Simulation summary

r2SCAN+rVV10 gives PbEr2Se4 (space group Pnma) a volume of 27 Å³/atom.
r2SCAN+rVV10 predicts that C8H4CuN4NiS4 (space group P42/mmc) has a volume of 17 Å³/atom. In experiments on it, the volume is 17.05 Å³/atom (298 K, diffraction).
r²SCAN gives TaRhIrCu (space group F-43m) a volume of 14 Å³/atom.
r²SCAN gives hexagonal CrMnGaC (space group P-6m2) a volume of 12 Å³/atom.
r²SCAN predicts that rhombohedral Ca2Pd3Si (space group R-3m) has a volume of 18 Å³/atom.
r²SCAN predicts that VMnNiIr (space group Pmmm) has a volume of 13 Å³/atom.
r2SCAN+U gives orthorhombic KHg2CoO4 (space group I222) a volume of 16 Å³/atom.
r²SCAN gives tetragonal Rh2CrSi (space group I4/mmm) a volume of 13 Å³/atom.
r²SCAN gives tetragonal Cr2Rh9Pd (space group P4/mmm) a volume of 14 Å³/atom.
r²SCAN gives tetragonal Sc2MgPd9 (space group P4/mmm) a volume of 16 Å³/atom.
r2SCAN+rVV10 predicts that monoclinic TlRaVS4 (space group P21/m) has a volume of 28 Å³/atom.
r²SCAN gives hexagonal Y3Pd2Sn3 (space group P-62m) a volume of 24 Å³/atom.